Simulation summary

| Crystal | Space group | System | Functional | Result | observed |
|---|---|---|---|---|---|
| cotunnite hafnia | Pnma | compare: structure | LDA | V0 (LDA) 9.52 Å³/atom; E_f (LDA) -3.801 eV per atom | HfO2 (P21/c): volume 11.53 Å³/atom (diffraction); HfO2 (monoclinic, P21/c): formation enthalpy -1145 kJ/mol |
| magnesium perchlorate | I-4m2 | compare: mixture | LDA | V0 (LDA) 11.02 Å³/atom; E_f (LDA) -0.767 eV per atom | Mg(ClO4)2 (P21/c): formation enthalpy -135.97 kcal/mol (298 K); Mg(ClO4)2 (P21/c): volume 12.82 Å³/atom (296 K, diffraction) |
| SbSiZr | P4/nmm | compare: mixture | LDA | V0 (LDA) 19.43 Å³/atom; E_f (LDA) -0.689 eV per atom | - |
| CsOH·2H2O | P4mm | compare: structure | LDA | V0 (LDA) 10.05 Å³/atom; E_f (LDA) -1.429 eV per atom | CsH5O3 (Pca21): volume 11.31 Å³/atom (diffraction) |
| GeTeZr | P4/nmm | compare: elements | LDA | V0 (LDA) 20.60 Å³/atom; E_f (LDA) -0.885 eV per atom | volume 21.42 Å³/atom (diffraction) |
| double perovskite tricalcium tungstate | - | compare: structure | LDA | V0 (LDA) 12.25 Å³/atom; E_f (LDA) -3.180 eV per atom | volume 12.91 Å³/atom (diffraction), formation enthalpy -2930 kJ/mol (298 K, thermochemical tables) |
| MgNa6S4 | P6_3mc | compare: mixture | LDA | V0 (LDA) 20.88 Å³/atom; E_f (LDA) -1.199 eV per atom | - |
| Hf5O13Sc2 | P1 | compare: mixture | LDA | V0 (LDA) 10.87 Å³/atom; E_f (LDA) -3.860 eV per atom | - |
| Li2Mg5Ni3O10 | P-1 | compare: mixture | LDA | V0 (LDA) 8.53 Å³/atom; E_f (LDA) -2.204 eV per atom; highest LDA on-site magnetic moment 0.83 Bohr magnetons | - |
| CoRb2S3 | C2/m | compare: mixture | LDA | V0 (LDA) 25.28 Å³/atom; E_f (LDA) -0.745 eV per atom; highest LDA on-site magnetic moment 0.37 Bohr magnetons | - |
| TlPb2CmTe4 | I4/mmm | compare: mixture | LDA | V0 (LDA) 32.22 Å³/atom; E_f (LDA) -0.581 eV per atom; highest LDA on-site magnetic moment 6.64 Bohr magnetons | - |
| Heusler MgNi2Sn | - | compare: unasked | LDA | V0 (LDA) 13.63 Å³/atom; E_f (LDA) -0.316 eV per atom | volume 14.17 Å³/atom (diffraction) |